Calculated properties

Crystal & Symmetry & Case & lab value & Functional & Remark & Mean atomic volume [Å3/atom] \\
\hline
Y2RhSi2 & P4/mbm & - & - & PET-OMAD-S (machine-learned potential) & - & 18.6 \\
TiPtS2Se2 & P-3m1 & at 1.5 GPa & - & rVV10 & - & 20.2 \\
ilmenite-type LiNbO3 & R-3 & - & volume = 11.26 Å³/atom (diffraction) & r2SCAN meta-GGA & - & 11.1 \\
Ta4CN3 & Pm & - & - & HSE06 hybrid DFT & - & 11.8 \\
NiCu2Al4 & I4/mmm & - & - & DFT (PBEsol) & - & 13.8 \\
Cu2HgSnSe2Te2 & Fmm2 & +0.5% uniaxial deformation along [010] & - & DFT (PBEsol) & - & 26.8 \\
Al4P3N & P-43m & - & - & PET-MAD-S 1.6 (machine-learned potential) & - & 17.5 \\
ordered MoSSe0.5Te0.5 & Cm & -1% biaxial strain parallel to (100) & - & PET-OMAD-S+D3(BJ) (machine-learned potential) & - & 18.0 \\
Al5P3BiSb & R3m & - & - & r²SCAN+rVV10 & - & 24.1 \\
Na2AsPS4 & P1 & - & - & DFT-LDA & - & 21.1 \\
Zn2Mg3Te5 & I-4m2 & - & - & DFT (PBEsol) & - & 31.1 \\
RuPt2AuAl2 & P-4m2 & - & - & DFT (PBEsol) & - & 17.3 \\
MoTlOCl4 & C2 & - & - & rVV10 & - & 23.9 \\
Ba2Sc2P2N & I4/mmm & - & - & DFT (PBEsol) & doubtful & 25.8 \\
CdPb3S3Se & R3m & - & - & HSE06 hybrid DFT & - & 25.5 \\
YGaO2S & P4mm & - & - & SevenNet-l3i5+D3(BJ) (machine-learned potential) & - & 15.3 \\